formula	symmetry	functional	V/N [Å^3/atom]	experiment
Cu3OCl	Cmme	r2SCAN+D4	16.2	-
NaBa24N8F23	Cm	r2SCANh	23.2	-
TaSe3	P2_1/m	r2SCAN+D4	22.1	-
SiBAsO6	P212121	r2SCAN+rVV10	11.9	-
TiReC2	P6_3/mmc	DFT-r2SCAN	9.9	-
Zn2InTaO6	R3	DFT-HSE06	11.4	-
Sr9Pb3Ir8O36	R3	DFT-r2SCAN	13.4	-
CsTi4Ru10Al4As2	I4/mmm	DFT-r2SCAN	16.6	-
Hf2Hg4Zn	P4/mmm	DFT-r2SCAN	20.9	-
NbSi2	Cmcm	DFT-r2SCAN	15.0	NbSi2 (P6222): volume = 14.60 Å³/atom (diffraction)
NaSr3SiS3	Pban	DFT-r2SCAN	26.7	-
LaPd6Sn	Fm-3m	DFT-r2SCAN	17.2	-
Hf6SbN2	C222_1	DFT-r2SCAN	17.5	-
MnPdGe	Ima2	DFT-r2SCAN	15.4	MnPdGe (P-62m): volume = 15.17 Å³/atom (diffraction)
NaBC7	Pm	DFT-r2SCAN	11.2	-
FeW4(N3)23NF	P1	r2SCAN+rVV10	14.3	-
Cd9Te7Se2	F-43m	r2SCAN+rVV10	33.1	-
Mg20Sb13	P-1	r2SCAN+rVV10	28.0	-
PdCuAl2	Fm-3m	DFT-r2SCAN	13.6	-
Mg4GeS2	Fd-3m	DFT-r2SCAN	22.5	-
CrB-type YCo	-	r2SCAN+rVV10	20.6	-
CaCuP	P6_3/mmc	r2SCANh	18.4	-
CuMg7Hg23BS32	Cm	HSEsol	23.6	-
quadruple perovskite GdCu3Mn4O12	-	DFT-r2SCAN	9.5	-
Mg2GaSbO6	R3	r2SCAN+rVV10	10.4	-
CaSnSeS	R3m	r2SCAN+rVV10	25.4	-
La12BiMg3Al5Se27	P1	DFT-r2SCAN	26.6	-
GdAg8Cd3InSn3Te12S4	Pm	r2SCAN+rVV10	31.1	-
CuMg2AlTe4	I-4	HSE06+D3	29.1	-
BiSeI	P321	rev-vdW-DF2	36.3	BiSeI (Pnma): volume = 32.34 Å³/atom (293 K, diffraction)
L11 PtAg	-	DFT-PBEsol	15.6	-
ZnVO3F	C2/m	r2SCAN+rVV10	11.4	-